Simulation summary

Q: What does DFT (PBEsol) give for 2H-barium cobaltite (space group P6_3/mmc, hexagonal) (ε_biax = -1% in the (0001) plane)?
A: The atomic volume is 13 Å³/atom.
Experimentally, unstrained BaCoO3 (P-6m2) has a volume of 13.11 Å³/atom (diffraction).

Q: What does optB88-vdW give for MgHf11Si8 (space group P4/m, tetragonal) (remark: doubtful: it includes the strain energy of another functional's geometry)?
A: The formation energy from the elements is -0.7 eV/atom.

Q: What does PBE+D3(BJ) give for HfPtS4 (space group P2/m) (-2% uniaxial strain along [100])?
A: The atomic volume is 19 Å³/atom.

Q: What does DFT-LDA give for magnesium arsenide (Mg3As2) (space group Pn-3m, cubic) (ε_biax = +0.8% in the (001) plane) (remark: without LO-TO splitting)?
A: The maximum zone-center phonon frequency (no LO-TO splitting) is 367 1/cm.